Computed values

According to vdW-DF-C09, a sheet of In5GaTe3Se3 in Cm (2 layers) has a computed smallest direct gap of 1.055 eV.
According to PBE0@PBE, the (10-10) surface of wurtzite ZnO in P63mc (8.5 Å film) has a computed smallest direct gap of 3.365 eV. Measurements on bulk ZnO (wurtzite, P63mc) find a band gap of 3.38 eV.
At the PBE0@PBE level, a (100)-oriented surface of GeSiO₄ in Cmmm (thickness t = 6.1 Å) shows a computed smallest direct gap of 6.052 eV.
According to PBE0@PBE, a two-dimensional structure of Sb₄SeS₅ in Cm (2 monolayers) has a computed smallest direct gap of 1.216 eV.